MgAl2Se4 (space group I-4) | DFT-HSE06 | average volume per atom: 25.6 Å3/atom
Sn2Sb3O10 (space group C2/m, monoclinic) | TASK | density of states N(E) averaged over approximately E_F ± 0.4 eV: 0.181 states/eV per atom
RhBa4P (space group C2/m, monoclinic), -1.6% biaxial strain in the (001) plane | DFT-r2SCAN | a: 15.81 angstrom | cell length b: 4.509 angstrom | cell parameter along the c axis: 8.025 angstrom | mass per unit volume: 4.003 g/cm3 | mean distance to the closest neighbouring atom: 3.078 angstrom | min. P–1NN distance: 3.135 angstrom
In3AlNP3 (space group Amm2) | GAM | formation energy per atom: 0.20 eV atom⁻¹
Cd3S2Se (space group R3m, rhombohedral) | DFT-HSE06 | average volume per atom: 26.6 Å3/atom
β-W-type InNb3 | MS0 | average volume per atom: 18.5 Å3/atom; vs experimental value: volume 18.64 Å³/atom (diffraction)
PbCu3O4 (space group Pc) | SevenNet-0 (machine-learned potential) (remark: doubtful: it relaxed to a cell whose proportions differ from the given one's by over 8%) | wavenumber of the lowest-lying optical phonon at the Brillouin zone centre (negative if imaginary): 35.97 cm-1
C6H8O2 (space group C2/c, monoclinic), at 2 GPa | rVV10 | wavenumber of the lowest-lying optical phonon at the Brillouin zone centre (negative if imaginary): 52.88 cm-1
ordered LaInO2I1.5Br0.5 (space group I4mm, tetragonal) | HSE06+D3 | computed direct band gap: 1.577 eV
δ-SnAu (space group P63/mmc, hexagonal), -0.75% uniaxial strain along [0001] | DFT-HSE06 | computed energy gap: 0.00 eV; vs experimental value: unstrained SnAu (B8_1, P63/mmc): band gap 0 eV (a metal, no gap)
ordered GaI0.5Br0.5 (space group C2/m, monoclinic), -0.8% biaxial strain in the (001) plane | r2SCAN+D3(BJ) | average volume per atom: 34.0 Å3/atom
PbTl2Br4 (space group C2/m, monoclinic), -3.6% uniaxial strain along [100], other dimensions held | DFT-PBEsol | electron band mass: 0.24 mₑ